Simulation summary

Na3Ba3AsSb2 (space group P-62m) by HSE06 → calculated smallest direct gap 1.238 eV
Rb3RhH6 (space group Fm-3m), -1.6% [110] uniaxial strain by optB86b-vdW → calculated smallest direct gap 2.976 eV
YAuTe2 (space group R-3m) by DD-r2SCANH → calculated smallest direct gap 2.409 eV
SiC (space group Imm2) by AM05 → calculated smallest direct gap 1.660 eV; vs expt.: SiC (3C, F-43m): smallest direct gap 6.0 eV (298 K)
In2LuAlS6 (space group R3) by DD-RSH-CAM → calculated smallest direct gap 2.779 eV
Sr3BaO4 (space group Pm-3m) by HSE06 → calculated smallest direct gap 3.915 eV
Be2HgZnTe4 (space group Cm) by DD-RSH-CAM → calculated smallest direct gap 2.228 eV
GaPO4 (space group I-4), +1.5% [110] uniaxial strain by PBEsol → calculated smallest direct gap 5.082 eV; vs expt.: unstrained GaPO4 (P3121): band gap 7.1 eV
NaLi2P (space group Fm-3m) by HSE06 → calculated smallest direct gap 3.286 eV
SnPtS3Te (space group P3m1) by HSE06+D3(BJ) → calculated smallest direct gap 1.484 eV, shear modulus (Hill average) 28.82 GPa, Young's modulus (Hill average) 72.45 GPa, elastic constant C11 154.4 GPa, elastic constant C12 53.08 GPa, elastic constant C13 32.31 GPa
In2Al3N5 (space group R3m) by r²SCAN → calculated smallest direct gap 1.383 eV
Mg2SiO4 (space group I-42d) by HSE06 → calculated smallest direct gap 6.366 eV; vs expt.: Mg2SiO4 (forsterite, Pnma): band gap 7.8 eV
SnZr2S3Se3 (space group P3m1) by r2SCAN+D3(BJ) → calculated smallest direct gap 1.531 eV
Mg2HgZn2Se5 (space group I-4m2), at a pressure of 1.5 GPa by HISS+SOC → calculated smallest direct gap 2.240 eV
TiO2-II (space group Pbcn) by DD-r2SCANH → calculated smallest direct gap 4.391 eV; vs expt.: TiO2 (anatase, I41/amd): smallest direct gap 3.98 eV (experiment quoted from earlier work)
CaZn2PCl3 (space group Pm), on the lattice of CaZn2PBr3 by evGW0@r2SCAN → calculated smallest direct gap 4.120 eV
InS (space group Pnnm), biaxially strained by -0.5% in the (100) plane by RS-DDH → calculated smallest direct gap 2.537 eV; vs expt.: unstrained InS (orthorhombic, Pnnm): smallest direct gap 2.58 eV (single crystal, 10 K, optical absorption)
LuCuO2 (space group R-3m) by HSE06 → calculated smallest direct gap 4.133 eV
PtTeF2 (space group P21/m) by HSE06 → calculated smallest direct gap 2.241 eV
Th3P4-type Ti3N4 by HSE06 → calculated smallest direct gap 1.063 eV
In3AlSb4 (space group Pmm2) by HSE06 → calculated smallest direct gap 0.701 eV
InAlB2P4 (space group Pmm2), at 5 GPa by GW (G0W0 from HSE06) → calculated smallest direct gap 1.263 eV
LiBaP (space group P4/nmm), in the unit cell of LiBaAs by HSE06 → calculated smallest direct gap 1.060 eV
PtSO4 (space group I-4) by M06-SX → calculated smallest direct gap 4.627 eV
half-Heusler ScRhTe by HSEsol+SOC → calculated smallest direct gap 0.850 eV
Sr3PtO4 (space group I4/mmm) by r²SCAN → calculated smallest direct gap 2.798 eV
LaSc2In2N5 (space group Imm2), on the lattice of YSc2In2N5 by HSE06 → calculated smallest direct gap 1.867 eV
SnHg3ZnTe5 (space group R3m) by PBE0 → calculated smallest direct gap 1.319 eV
Ag2GeSeTe (space group P21/m) by revM06 → calculated smallest direct gap 2.183 eV
ZnAt2 (space group P-3m1) by HSE06+D3 → calculated smallest direct gap 2.390 eV
Y2SeO5 (space group Aem2) by HISS+SOC → calculated smallest direct gap 5.155 eV
Li2Ga2Se3Te (space group C2) by HSE06 → calculated smallest direct gap 2.924 eV